| crystal | symmetry | system | functional | result | observed |
|---|---|---|---|---|---|
| Bi2OS2 | Cmc21, no. 36 | neutral missing S atom (VS) (9-fold site), 30-atom cell | hybrid DFT (HSE06) | calculated largest E_g near the Fermi energy 0.948 eV; calculated gap between the highest occupied and lowest unoccupied levels 0.948 eV | Bi2OS2 (P4/nmm): optical gap 0.99 eV (from a Tauc plot that assumes a direct transition, at an unstated temperature, by diffuse reflectance, on a powder) |
| Ba3Cu2Rb2S10Sb2 | P-1, no. 2 | As atom occupying a S lattice site (AsS) (next to 1 Sb), 1 in 20 | hybrid DFT (HSE06) | calculated largest E_g near the Fermi energy 0.903 eV; calculated gap between the highest occupied and lowest unoccupied levels 0.903 eV; total magnetic moment per cell 1 Bohr magnetons; maximum spin magnetic moment on a single atom 0.443 Bohr magnetons | - |